- C1 Ti2 (space group P-3m1): OFR2 computed band gap 0.00 eV
- Cd2 Cu4 Hf1 S8 Sn1 (space group Amm2), uniaxial [100] strain of -0.8%: hybrid DFT (HSE06) computed band gap 1.74 eV
- Al1 Ga7 Se7 Te1 (space group P3m1): PBEsol+D3(BJ) computed band gap 0.61 eV
- Co1 Cu3 Pt2 (space group Pmmm), +1.5% biaxial strain parallel to (001): hybrid DFT (HSE06) computed band gap 0.00 eV
- C2H6Hg (space group P21/c): HSE06+D3 computed band gap 5.23 eV
- Ga2AlAs3 (space group Cmc21), -0.5% uniaxial strain along [100]: hybrid DFT (HSE06) computed band gap 1.78 eV
- La4 Mg3 Sn1 (space group R-3m), in the Mg3Y4Sn lattice: N12-SX computed band gap 0.00 eV
- Mo1 Ti3 (space group Cmcm): v2-sregTM computed band gap 0.00 eV
- Ca2 O8 Si3 (space group C2/m): DD-RSH-CAM computed band gap 8.31 eV
- Ag2 Mn2 Ni1 O6 (space group R3), 2 GPa: hybrid DFT (HSE06) computed band gap 2.93 eV
- As1 Cd1 H1 Zn1 (space group R-3m): r2SCAN-L computed band gap 0.27 eV
- Cu4 Pd1 Sr1 (space group P-6m2), -1.5% biaxial strain parallel to (0001): hybrid DFT (HSE06) computed band gap 0.00 eV
- C2H6O6 (space group P21/c), 6 GPa: HSE06+D3 computed band gap 5.43 eV
- alpha-As2Te3 (space group C2/m), uniaxial [001] strain of +1%: HSE06+D3(BJ) computed band gap 0.78 eV; vs lab value: unstrained As2Te3 (C2/m): band gap = 0.43 eV
- Hf1 O6 Ta1 V2 (space group R3), 15 GPa: DFT (r2SCAN) computed band gap 0.00 eV
- Mg1 Pb1 Se4 Sn2 (space group Cmmm): hybrid DFT (HSE06) computed band gap 0.00 eV
- F4 Sn1 (space group C2/c), 3 GPa: HSE06+D3 computed band gap 5.54 eV
- C6H10Br2HgN2S4 (space group P-1): r2SCAN+D3(BJ) computed band gap 3.19 eV
- FeMn3Ni3 (space group R3m), +1.6% uniaxial strain along [0001], other dimensions held: DFT-PBEsol computed band gap 0.00 eV
- Ba3 Mn2 S6 (space group I4/mmm), collinear AFM, moments changing sign from one (100) plane to the next: hybrid DFT (HSE06) computed band gap 0.00 eV
- Nb1 Pt1 Se1 Sn2 Te7 (space group Pm): DFT-PBEsol computed band gap 0.00 eV
- Bi1 Ge1 Na1 Te3 (space group P3m1), uniaxial [0001] strain of +2%: hybrid DFT (HSE06) computed band gap 1.44 eV
- Cd1 Cu2 S4 Si1 (space group Pmn21): HSE12 computed band gap 2.77 eV; vs lab value: band gap = 2.45 eV (orthorhombic)
- Ag3 Na3 Sb2 (space group R-3m): evGW@r2SCAN computed band gap 0.67 eV
- B2 Co1 Cr2 (space group Immm): DFT (LDA) computed band gap 0.00 eV
- Cd1 F6 Zr1 (space group P-31c), -1% biaxial strain parallel to (0001): DFT-PBEsol computed band gap 5.82 eV
- Al5 Co2 Ni1 (space group I4mm): vdW-DF3-opt2 computed band gap 0.00 eV
- Al2 As1 Ga2 Sb3 (space group Fmm2): BLYP computed band gap 0.00 eV
- O1 Ti1 Zr3 (space group Pm-3m): hybrid DFT (HSE06) computed band gap 0.00 eV
- Ba2Ca2Zn2AsPBi2 (space group Cm), at 6 GPa: DFT-PBEsol computed band gap 0.00 eV
- F8 Lu1 Sr1 Y1 (space group C2/c): r2SCANh computed band gap 8.84 eV
- BiS (space group C2/m), at 3 GPa: HSE06+D3(BJ) computed band gap 0.00 eV